First-principles data

Calculations on samarium(III) fluoride in Pnma with r2SCAN yield a compression modulus of 127 GPa.
Calculations on YRh4ZnGa2 in P4/mmm with r2SCAN yield a mean imaginary dielectric constant ε₂ due to interband transitions at wavelengths of 800 to 2500 nm of 23.
Calculations on Ni$_2$ZrLaP$_2$ in P-3m1 with r2SCAN yield a shear modulus of elasticity of 74.0 GPa, a tensile modulus of 190 GPa, a Poisson ratio of 0.28, a D$_{calc}$ of 6.71 g/cm3, a bulk modulus of elasticity of 142 GPa and a universal anisotropy index A^U of 0.09.
Calculations on HfMgN$_2$ in I4$_1$/amd with GW (G0W0 from r²SCAN) yield a theoretical min. direct gap of 1.93 eV, a quasiparticle weight at the valence band maximum of 0.78, a quasi-particle pole strength at the conduction band bottom of 0.82, a theoretical electronic band gap E$_g$ with SOC included of 1.86 eV and a theoretical smallest same-k valence-to-conduction gap with SOC of 1.86 eV.
With r2SCAN, we obtain for TaCrMn in Imma (remark: metallic, and in good metals electrons carry most of the heat) a K/μ of 2.07, a longitudinal sound velocity v$_L$ of 5.16 km/s, a speed of sound (transverse waves) of 2.79 km/s, a v$_m$ of 3.12 km/s, a T$_D$ of 388 K and a theoretical minimum κ$_L$ of 1.0 W m⁻¹ K⁻¹.
With r2SCAN, we obtain for InZnZr in P6$_3$/mmc a resistivity × MFP, worst axis of 46.9 ×10⁻¹⁶ Ω m².
Calculations on Pt$_2$Ni$_5$Fe in Pbam with r2SCAN yield a magnitude of the Fe spin magnetic moment with spin-orbit coupling of 3.29 μ_B, a magnitude of the Ni spin magnetic moment with spin-orbit coupling of 0.89 μ_B, a magnitude of the Pt spin magnetic moment with spin-orbit coupling of 0.38 μ_B and a net spin moment with SOC of 8.03 μB per formula unit.
Calculations on FeTi(PO4)2 in P21/m with r²SCAN+U yield a mean atomic volume of 11.9 Å^3/atom.
Calculations on GaRu$_5$Sc$_2$Si$_2$ in P4/mbm with r2SCAN yield an EFG tensor eigenvalue V$_{zz}$ for Sc of -2.89 ×10²¹ V/m², a quadrupole asymmetry parameter for scandium of 0.39, a magnitude of the Sc quadrupole coupling constant of 15.4 MHz, a highest nuclear quadrupole resonance frequency of scandium of 3.24 MHz, an EFG tensor eigenvalue V$_{zz}$ for Ga of 3.64 ×10²¹ V/m² and a quadrupole asymmetry parameter for gallium of 0.00.
With r2SCAN, we obtain for Rh$_2$MgBa$_2$ in Immm an interband contribution to ε$_2$ at 3 eV of 14 and an interband contribution to ε$_2$ at 5 eV of 4.2.
With r²SCAN+rVV10, we obtain for CaMg2Br6 in C2/m a Bader volume averaged over Ca sites of 13.3 Å³, a Bader volume averaged over Mg sites of 6.0 Å³ and a Bader volume averaged over Br sites of 38.3 Å³.
Calculations on K4SrPu3O12 in R-3 with r²SCAN+U yield a mean atomic volume of 15.9 Å^3/atom.
Calculations on RhEuGe$_3$ in I4mm with r2SCAN (remark: metallic, and in good metals electrons carry most of the heat) yield a K/μ of 2.23, a longitudinal sound velocity v$_L$ of 4.37 km/s, a speed of sound (transverse waves) of 2.32 km/s, a v$_m$ of 2.59 km/s, a T$_D$ of 286 K and a theoretical minimum κ$_L$ of 0.69 W m⁻¹ K⁻¹.
With r²SCAN+U shifted to the HSE06 gap, we obtain for PaCrF$_6$ in I4/mmm an energy at which direct absorption first reaches 1 per micrometre of 3.84 eV, a theoretical blueshift of the absorption onset from the bandgap of 0.45 eV, an energy at which direct absorption first reaches 10 per micrometre of 4.30 eV, a direct absorption coefficient at 589 nm of 0.00 per μm and an ideal PCE at 0.5 μm absorber thickness (direct transitions only) of 0.3 %.
Calculations on MnZnCa$_2$O$_5$ in Cmc2$_1$ with r²SCAN+U yield a formation energy relative to the convex hull of 85 meV atom⁻¹ and a D$_{calc}$ of 4.45 g/cm3.
Calculations on NbFePd4 in Pmmm with r2SCAN yield a mean atomic volume of 14.9 Å^3/atom.
With r2SCAN, we obtain for CaZrIr4Si4 in P4/mmm a shear modulus of elasticity of 108 GPa, a tensile modulus of 273 GPa, a Poisson ratio of 0.26, a D$_{calc}$ of 10.5 g/cm3, a bulk modulus of elasticity of 186 GPa and a universal anisotropy index A^U of 0.19.
With HSE06, we obtain for Ca(H$_2$PO$_4$)$_2$·H$_2$O in P-1 a theoretical min. direct gap of 7.58 eV and a theoretical electronic band gap E$_g$ with SOC included of 7.53 eV.
Calculations on tetragonal Ni$_{12}$P$_5$ with r2SCAN yield a resistivity × MFP, worst axis of 18.9 ×10⁻¹⁶ Ω m².
With r2SCAN, we obtain for SnPd$_2$Zr$_2$ in P4/mbm a mean Bader effective charge Q$_B$ of Zr of 1.64 e, a mean Bader effective charge Q$_B$ of Pd of -1.43 e and a mean Bader effective charge Q$_B$ of Sn of -0.42 e.
With r2SCAN, we obtain for Sr2LaRh4Sb3 in P-4m2 a Bader volume averaged over Sr sites of 19.3 Å³, a Bader volume averaged over La sites of 21.6 Å³, a Bader volume averaged over Rh sites of 23.7 Å³ and a Bader volume averaged over Sb sites of 25.9 Å³.
With r2SCAN, we obtain for PtDySi in Pnma a mean Bader effective charge Q$_B$ of Dy of 1.67 e, a mean Bader effective charge Q$_B$ of Pt of -1.73 e and a mean Bader effective charge Q$_B$ of Si of 0.06 e.
With r²SCAN+rVV10, we obtain for vanadium diselenide in R-3m an unscreened Drude plasma frequency ħω_p of 1.59 eV, a lowest bare plasma energy over all polarisations of 0.22 eV, a lowest plasmon excitation energy of 6.92 eV, a total solar absorptance of an opaque surface of 58 %, a luminous transmittance T$_{lum}$ for a 10 nm thin film of 44 % and an energy width ΔE of the hyperbolic window of 0.00 eV.
With r2SCAN, we obtain for Ga$_2$Cu$_2$Ca in I4/mmm a resistivity × MFP, worst axis of 10.1 ×10⁻¹⁶ Ω m².
Calculations on Zn$_2$Cu$_2$Ca$_3$As$_4$ in P-3m1 with r2SCAN yield a K/μ of 1.52, a longitudinal sound velocity v$_L$ of 5.04 km/s, a speed of sound (transverse waves) of 2.98 km/s, a v$_m$ of 3.31 km/s, a T$_D$ of 361 K and a theoretical minimum κ$_L$ of 0.82 W m⁻¹ K⁻¹.
With r2SCAN, we obtain for Na5AmO6 in C2/m a compression modulus of 61 GPa.
Calculations on Sn$_2$CoLa$_6$ in Fm-3m with r2SCAN yield a mean atomic volume of 30.9 Å^3/atom.
Calculations on Ce$_3$Cs$_2$Br$_8$ in P-1 with r²SCAN+U yield a Bader volume averaged over Cs sites of 39.6 Å³, a Bader volume averaged over Ce sites of 25.2 Å³ and a Bader volume averaged over Br sites of 41.6 Å³.
With r2SCAN, we obtain for LaAu3Al3 in Pmmn an interband contribution to ε$_2$ at 0.5 eV of 92, an interband contribution to ε$_2$ at 0.75 eV of 52, an interband contribution to ε$_2$ at 1 eV of 35, an interband contribution to ε$_2$ at 1.25 eV of 30, an interband contribution to ε$_2$ at 1.5 eV of 20 and an interband contribution to ε$_2$ at 2 eV of 16.
With r²SCAN+U, we obtain for VCrMg$_{14}$O$_{16}$ in Pmmm a formation energy relative to the convex hull of 46 meV atom⁻¹ and a D$_{calc}$ of 3.84 g/cm3.
With r2SCAN, we obtain for SnZn$_5$Sr$_2$ in Cmcm a mean Bader effective charge Q$_B$ of Sr of 1.34 e, a mean Bader effective charge Q$_B$ of Zn of -0.32 e and a mean Bader effective charge Q$_B$ of Sn of -1.08 e.
With r2SCAN, we obtain for Cu2Se in P43212 a formation energy from the elements of -0.10 eV atom⁻¹. As measured, Cu2Se (P21/c) has a formation enthalpy of -59.31 kJ/mol (powder, 298.15 K, calorimetry).